How well do first-principles methods describe PrCuSi (P63/mmc)?

Volume
- calculated, r2SCAN: 20.72 Å³/atom
- lab: 20.35 Å³/atom (diffraction)